Computed values

cesium copper bromide (CsCu2Br3) [#63] by SevenNet-0 (machine-learned potential) -> volume 31 Å³ per atom [experiment: volume = 29.52 Å³/atom (diffraction)]
L12 Fe3Ga, +1.5% isotropic strain within the (001) plane by r2SCAN -> calculated band gap 0.0 eV
niobium phosphide (NbP) [#187] by r2SCAN (remark: doubtful: it includes the strain energy of another functional's geometry) -> energy relative to the I41md structure 5.98 meV/atom
manganese indium aluminum boride (Mn4InAlB4) [#65], [001], [100] shear strain component = +0.75% by PBEsol -> net magnetic moment 0.1 μB per atom
scandium aluminum nitride (ScAlN2) [#123] by PBEsol -> elastic constant C33 404.8 GPa, elastic constant C44 202.2 GPa
Hf3Si3N8 [#5] by PBEsol (remark: doubtful) -> hole mass (harmonic mean over directions) 1.330 m_e
Se3Cl2 [#14] by SCAN (remark: doubtful) -> hole mass (harmonic mean over directions) 1.319 m_e
intermetallic MnPtGa [#194], -1.6% isotropic strain within the (0001) plane by SevenNet-0 (machine-learned potential) -> volume 15 Å³ per atom [experiment: unstrained MnPtGa (P63/mmc): volume = 15.08 Å³/atom (diffraction)]
intermetallic SrCaBi [#139] by SevenNet-0 (machine-learned potential) -> formation energy -0.7 eV per atom
TaNSe [#14] by r2SCAN -> calculated band gap 0.0 eV
Zr4Al3C6 [P63/mmc], +3% uniaxial strain along [0001] by r2SCAN -> volume 13 Å³ per atom
vanadium hafnium niobium oxide (VHf2NbO8) [#35] by PET-OMat-S (machine-learned potential) -> bulk modulus 201 GPa
PdBr2 [C2/c], +2.4% shear strain between [001] and [010] by PBE+D3(BJ) (remark: without LO-TO splitting) -> highest zone-center phonon frequency 260 cm⁻¹
α-NaOH [#63], under 1.5 GPa pressure by HSE06@PBE -> calculated smallest direct gap 4.807 eV
cubic ZnTe by LDA (remark: doubtful: it includes the strain energy of another functional's geometry) -> energy relative to the wurtzite structure -7.27 meV/atom
hafnium telluride (HfTe2) [#164] by LDA (remark: without LO-TO splitting) -> highest zone-center phonon frequency 188 cm⁻¹
TaV2W3 [Cmmm] by LDA (VWN) -> calculated band gap 0.0 eV
NbWTiVO8 [#8] by r2SCAN -> net magnetic moment 0.1 μB per atom
hcp Ag [#194], +2.4% isotropic strain within the (10-10) plane by SCC-DFTB (tight binding) -> calculated band gap 0.0 eV [experiment: unstrained Ag (phase not stated): band gap = 0 eV (a metal, no gap)]
fluorite-type SrCl2 [Fm-3m] by GW (G0W0 from PBE) -> calculated smallest direct gap 8.164 eV [experiment: band gap = 7.5 eV]
intermetallic HfCo2 [#227] by PET-OMat-S (machine-learned potential) (remark: without LO-TO splitting) -> highest zone-center phonon frequency 308 cm⁻¹
GaCl3, sheet by r2SCAN -> calculated smallest direct gap 4.526 eV
CsAu3Se2 [P-3m1], -2.25% biaxial strain in the (10-10) plane by PBEsol -> static dielectric constant 10
Mg2Pb3S4Se [Imm2], +1.5% shear strain between [001] and [100] by PET-OMat-S (machine-learned potential) -> energy relative to the unstrained cell -1.793 meV/atom, shear stress -0.134 GPa
La2LuYO6 [Pm] by PBEsol -> lattice constant a 5.827 Å, lattice constant b 3.746 Å, lattice constant c 6.586 Å, density 7.366 g/cm³, mean distance to the nearest neighbour 2.253 Å, β of the conventional cell 90.62 °
copper bismuth fluoride (CuBiF4) [#65] by r2SCAN -> volume 15 Å³ per atom
LiBe2SiGe [#129] by PBEsol (remark: doubtful: it includes the strain energy of another functional's geometry) -> formation energy 0.0 eV per atom
titanium niobium oxide (TiNbO4) [#65] by CHGNet 0.3.0 (machine-learned potential) -> volume 12 Å³ per atom
2H-WTe2, +2.4% isotropic strain within the (0001) plane by rev-vdW-DF2 -> lattice constant a 3.621 Å, lattice constant c 13.95 Å, density 9.209 g/cm³, mean distance to the nearest neighbour 2.752 Å, shortest distance from Te to its first shell of neighbours 2.752 Å, longest distance from Te to its first shell of neighbours 2.752 Å [experiment: unstrained WTe2 (orthorhombic, Pmn21): density = 9.43 g/cm³ (298 K)]
Ga3B3N5As [Cm], +2.4% uniaxial strain along [100], other dimensions held by HSE06@PBE -> calculated smallest direct gap 1.213 eV
intermetallic La2Co3Al9 [#63] by PBE -> net magnetic moment 0.0 μB per atom
Mg4As2S [#187], P-6m2-type order, 100% pairs of dissimilar atoms by PW91 -> volume 27 Å³ per atom